According to HSE12, tetragonal TbNi2B2C(100) (I4/mmm, tetragonal) (5.2 Å slab) has a theoretical band gap E_g of 0.00 eV.

At the HSE06 level, theta-CuGa2 (P4/mmm) shows a theoretical band gap E_g of 0.00 eV.

According to HISS, monoclinic Pd8SbSe2(100) (C2/m, monoclinic) (20.9 Å slab) has a theoretical band gap E_g of 0.00 eV.

At the HSE06 level, rhombohedral MgHfAs2(10-10) (R-3m, rhombohedral) (6.6 Å slab) shows a theoretical band gap E_g of 0.00 eV.

According to M08-SO, SrYAuSe3 (P21/m) has a theoretical band gap E_g of 3.22 eV.

According to HSE06, monoclinic IrPtGe2(010) (P2_1/m, monoclinic) (3.7 Å slab) has a theoretical band gap E_g of 0.00 eV.

At the DSH level, monoclinic Al3BP4 (Cm, monoclinic) shows a theoretical band gap E_g of 1.94 eV.

According to HSE06, tetragonal silver zinc phosphate (I-4, tetragonal) has a theoretical band gap E_g of 3.80 eV.

At the HSE06 level, hexagonal Ta4C2SbAs(11-20) (P-6m2, hexagonal) (6.6 Å slab) shows a theoretical band gap E_g of 0.00 eV.

According to HSE06, Cu2Bi2HfO4Se2 (I4/mmm) has a theoretical band gap E_g of 1.26 eV.

According to HSE06, tetragonal Nb4Mn5Al(110) (P4/mmm, tetragonal) (4.3 Å slab) has a theoretical band gap E_g of 0.00 eV.

According to r2SCAN, monoclinic Pd7In3 (C2/m, monoclinic) has a theoretical band gap E_g of 0.00 eV.

At the HSE06 level, tetragonal TaPd9Ga2 (I4/mmm, tetragonal) shows a theoretical band gap E_g of 0.00 eV.

According to PBEsol, rhombohedral lead hafnate(11-20) (R-3, rhombohedral) (5.6 Å slab) has a theoretical band gap E_g of 2.99 eV. When bulk PbHfO3 (perovskite, Pbam) is measured, the band gap is 3.4 eV (optical measurement).

At the HSE06 level, a (100) film of MgLa2P2 (≈12-Å-thick layer, indices in the ordered crystal's lattice basis) shows a theoretical band gap E_g of 0.00 eV.

According to HISS, orthorhombic CdZn2S3(100) (Imm2, orthorhombic) (7.7 Å slab) has a theoretical band gap E_g of 3.69 eV.

At the HSE06 level, orthorhombic BaO3 (Aea2, orthorhombic) shows a theoretical band gap E_g of 4.31 eV.

According to HSE06, trigonal CaMg5As4(11-20) (P-3m1, trigonal) (4.3 Å slab) has a theoretical band gap E_g of 1.80 eV.

According to HSE06, the (010) surface of PtNiGe2 (P21/m) (3.6 Å film) has a theoretical band gap E_g of 0.00 eV.

According to HSE06, orthorhombic NaLiTe (Pnma, orthorhombic) has a theoretical band gap E_g of 3.20 eV.

At the BEEF-vdW level, Sb3Se4 (C2/m) shows a theoretical band gap E_g of 0.00 eV.

According to HSE06, monoclinic Fe2Nb2O7(010) (C2/m, monoclinic) (8.1 Å slab) has a theoretical band gap E_g of 2.95 eV.

At the r2SCAN level, a (001) film of YMnGe (about 14 Å thick (on the ordered crystal's own axes)) shows a theoretical band gap E_g of 0.00 eV.

According to PBEsol, triclinic Lu3InS2O4 (P1, triclinic) has a theoretical band gap E_g of 2.34 eV.